Computed values

formula	space group	functional	compression modulus [GPa]	measured
rock-salt lead(II) selenide	Fm3̄m	MS2	52	bulk modulus = 54.1 GPa
Cd₃Na₂Se₄	P4̄3m	PET-OMat-S (machine-learned potential)	32	-